Simulation summary

## 4H-germanium, -2.4% uniaxial strain along [11-20]
DFT-PBEsol results
remark: without LO-TO splitting
highest Γ-point phonon frequency: 292 cm⁻¹
measured: Ge (Fd-3m): highest zone-centre phonon = 300 cm⁻¹ (at room temperature, by Raman spectroscopy, on intrinsic Ge)

## LaCl2Br (space group R-3m)
PET-MAD-S 1.6+D3(BJ) (machine-learned potential) results
remark: without LO-TO splitting
highest Γ-point phonon frequency: 268 cm⁻¹

## In4IrNi (space group P4/mmm, tetragonal), on the lattice of IrNiSn4
DFT-r2SCAN results
remark: without LO-TO splitting
highest Γ-point phonon frequency: 175 cm⁻¹

## alpha-nitrogen (space group Pa-3, cubic)
PBEsol+D3(BJ) results
remark: without LO-TO splitting
highest Γ-point phonon frequency: 2356 cm⁻¹
measured: highest zone-centre phonon = 2328 cm⁻¹ (Raman)